Q: What does GGA-PBE give for the point defect Fe_Nb⁰ in FeNbO₄ (space group Cmmm, #65) (36-atom supercell)?
A: The total spin magnetic moment of the cell is 3 μ_B and the highest spin magnetic moment among all atomic sites is 3.908 μ_B.

Task: estimate the PET-MAD-S 1.6 (machine-learned potential) result for the (10-11) surface of AgAl (space group R-3m) (7.7 Å film).
Answer: surface energy per unit area 1.0 J/m2

Task: estimate the MACE-MPA-0+D3(BJ) (machine-learned potential) result for the point defect V_N⁰ (next to 1 In, 1 Sc and 4 Y) in YSc₂InN₄ (space group P4mm, #99) (vs. pure elements, 32 atoms/cell).
Answer: formation energy 2.8 eV

Task: estimate the GGA-PBEsol result for the (10-10) surface of LuF3 (space group P-3m1) (13.2 Å film) (remark: doubtful).
Answer: surface energy per unit area 0.4 J/m2

Q: What does GGA-PBE give for the MoRu(11-20) surface (space group P-6m2, #187) (4.1 Å thin film) (remark: doubtful: it includes the strain energy of another functional's geometry)?
A: The surface energy per unit area is 2.6 J/m2.

Task: estimate the r2SCAN+D3(BJ) result for the (110) surface of beta-brass (CuZn) (space group Pm-3m) (10.5 Å film) (remark: doubtful).
Answer: DOS near E_F (about ±0.2 eV) 0.262 states/eV per atom

Q: What does PBE+D3(BJ) give for the point defect I_Se (site 1 of 3) in Ga₄TeSe₃ (space group P3m1, #156) (+2.4% (0001) epitaxial strain, dopant fraction 1/12)?
A: The a-axis length is 3.949 angstrom, the c is 15.87 angstrom, the average bond length at the dopant site (3 nearest neighbors) is 2.827 angstrom and the volumetric strain based on volume per atom is 1.499 %.

Task: estimate the r²SCAN result for the point defect Ga_Si (site 1 of 4) in IrPt₃Si₄ (space group Pm, #6) (doped with 6.25% gallium).
Answer: a-axis length 5.504 angstrom, b-axis length 3.592 angstrom, c 6.021 angstrom, average bond length at the dopant site (8 nearest neighbors) 2.632 angstrom and volumetric strain based on volume per atom 0.339 %

Task: estimate the GGA-PBEsol result for the Al₃InN₄(010) surface (space group Cm, #8) (8.0 Å thin film).
Answer: ionization potential (IP) 5.5 eV

Task: estimate the r²SCAN result for PtNiCuAl₃ (space group R3m, #160).
Answer: DOS near E_F (about ±0.4 eV) 0.471 states/eV per atom

Task: estimate the LDA result for a sheet of GaTe (space group R3m) (3 layers) (remark: doubtful).
Answer: ionization potential (IP) 4.9 eV
Measurements on GaTe (C2/m) find an ionisation energy of 4.95 eV.

Q: What does r²SCAN give for the CoPt(11-20) surface (space group R-3m, #166) (6.6 Å thin film)?
A: The workfunction is 4.8 eV.

Task: estimate the GGA-PBEsol result for Cu substituting for Ni (site 1 of 2) in CoNi3Si8 (space group Cmmm) (1 in 6).
Answer: a-axis length 7.611 angstrom, b-axis length 10.79 angstrom, c 3.802 angstrom, average bond length at the dopant site (8 nearest neighbors) 2.385 angstrom and volumetric strain based on volume per atom 1.737 %

Q: What does LDA give for the point defect Al_Mo⁰ in MoAl₅ (space group P6₃22, #182) (48-atom supercell, Mo-rich conditions) (remark: doubtful: it includes the strain energy of another functional's geometry)?
A: The formation energy is 2.7 eV.

Q: What does GGA-PBEsol give for Si substituting for Ga (site 1 of 3) in Ga3Al3P2As4 (space group P3m1) (1 in 9)?
A: The calculated energy gap between occupied and unoccupied states is 0.000 eV.

Task: estimate the optB86b-vdW result for W3MoTe8 (space group Pm) (remark: doubtful: it includes the strain energy of another functional's geometry).
Answer: formation energy from the elements -0.1 eV per atom

Q: What does revPBE give for the hexagonal GdCl₃(0001) surface (6.1 Å thin film) (remark: doubtful: it includes the strain energy of another functional's geometry)?
A: The surface energy per unit area is 0.2 J/m2.

Task: estimate the PBE+D4 result for a sheet of tetragonal AgI (space group P4/nmm) (2 layers).
Answer: ionization potential (IP) 5.5 eV

Task: estimate the GGA-PBEsol result for a neutral As vacancy (site 2 of 3) in In4Al4As3Sb5 (space group Cm) (48-atom cell) (remark: doubtful).
Answer: total spin magnetic moment of the cell 0.207 μ_B and highest spin magnetic moment among all atomic sites 0.016 μ_B

Task: estimate the GGA-PBEsol result for the NbW₂Si₆(100) surface (space group C2/m, #12) (11.9 Å thin film).
Answer: workfunction 4.9 eV

Q: What does PBE+D3(BJ) give for the Na₂Zn(101) surface (space group I4/mcm, #140) (6.7 Å thin film)?
A: The workfunction is 2.9 eV.

Q: What does MACE-MPA-0 (machine-learned potential) give for Al₈As₃PSb₄ (space group R3m, #160)?
A: The formation energy from the elements is -0.3 eV per atom.

Task: estimate the LDA result for a neutral Y vacancy (site 1 of 2) in Y3Sc2InN6 (space group P2/m) (24-atom cell, from the pure elements) (remark: doubtful: it includes the strain energy of another functional's geometry).
Answer: formation energy 9.7 eV

Task: estimate the rev-vdW-DF2 result for the GeSi₃(11-20) surface (space group R3m, #160) (slab thickness 7.8 Å, H-passivated).
Answer: electron affinity χ 3.6 eV

Task: estimate the HSE06@PBE result for the point defect V_O⁰ (next to 1 Mg and 2 Si) in MgSiO₃ (space group C2/m, #12) (30-atom supercell).
Answer: calculated widest DOS gap near the Fermi level E_F 3.398 eV and calculated energy gap between occupied and unoccupied states 3.398 eV
In the lab, undoped MgSiO3 (enstatite, Pbca) shows a band gap of 8.8 eV (300 K, normal-incidence specular reflectance).

Task: estimate the r²SCAN result for the point defect Al_Si in TiMoSi (space group Ima2, #46) (1 out of 8).
Answer: a-axis length 4.966 angstrom, b-axis length 6.042 angstrom, c 5.966 angstrom, average bond length at the dopant site (10 nearest neighbors) 2.584 angstrom and volumetric strain based on volume per atom 0.874 %

Task: estimate the GGA-PBEsol result for orthorhombic NiGe (space group Pnma, #62).
Answer: atomic volume 13 A^3/atom
Experimentally, it has a volume of 13.40 Å³/atom (diffraction).

Q: What does LDA give for the Sn₂GePb(11-20) surface (space group P3m1, #156) (4.5 Å thin film)?
A: The ionization potential (IP) is 4.5 eV.

Q: What does SevenNet-l3i5 (machine-learned potential) give for the (10-10) surface of AgCl (space group P63mc) (14.5 Å film)?
A: The surface energy per unit area is 0.1 J/m2.

Q: What does MACE-MPA-0 (machine-learned potential) give for Ni₃Sn₃Bi (space group Cm, #8)?
A: The formation energy from the elements is -0.2 eV per atom.

Task: estimate the GGA-PBEsol result for HfTiN₂ (space group P4/mmm, #123) (biaxially strained by +2% in the (001) plane).
Answer: DOS near E_F (about ±0.4 eV) 0.407 states/eV per atom

Task: estimate the PBE+D4 result for In2TeSe (space group R3m) (remark: without LO-TO splitting).
Answer: ω_max(Γ) 208 cm^-1